formula; space group; theory; result; experimental value
Li₂HfTeO₆; R3, rhombohedral; HSE06 hybrid DFT; calculated energy gap 5.11 eV; band gap 3.98 eV (powder)
LiPtAl₂ intermetallic; Fm3̄m, cubic; r2SCAN meta-GGA; "calculated density 7.70 g/cc; energy relative to competing phases -12 meV atom⁻¹; cohesive energy per atom 4.50 eV/atom; electronic density of states at the Fermi level N(EF) 0.23 per eV per atom"; -
NaYZrS4; P2/m; r2SCAN meta-GGA; "rigidity modulus 24 GPa; Young's modulus of elasticity 59 GPa"; -
Heusler Co₂FeIn; -; r2SCAN meta-GGA; "rigidity modulus 74 GPa; Young's modulus of elasticity 194 GPa"; -